r2SCAN+D3(BJ) run on bismuthinite (bismuth(III) sulfide) in Pnma, orthorhombic, -2% uniaxial strain parallel to [001] finished: electron effective mass m* = 0.51 m_0 [measured: Bi2S3 (Pnma): electron mass 0.76 m_e (polycrystal, 3.4e+19 carriers per cm³, 295 K)]
GLLB-SC run on ZnHgPbSe3 in P3m1, trigonal finished: electron effective mass m* = 0.16 m_0
rVV10 run on C2H7N3O2 in P-1, at 2 GPa finished: electron effective mass m* = 3.01 m_0
rVV10 run on carbon dioxide in R-3c, rhombohedral, pressurized to 1 GPa finished: electron effective mass m* = 0.71 m_0
rev-vdW-DF2 run on NbTlOBr4 in C2, monoclinic, ε_biax = +1.6% in the (010) plane, all other strains zero (remark: doubtful: the k-points may have missed a band edge, or a crossing of bands) finished: electron effective mass m* = 0.84 m_0
r²SCAN run on AgGdOSe in P4/nmm, tetragonal finished: electron effective mass m* = 0.24 m_0
HSE run on Li2CdSiTe4 in I-42m, tetragonal finished: electron effective mass m* = 0.25 m_0
HSE run on Ga5InP2As4 in Pm, monoclinic, (001) biaxial strain, ε = +1.2% finished: electron effective mass m* = 0.07 m_0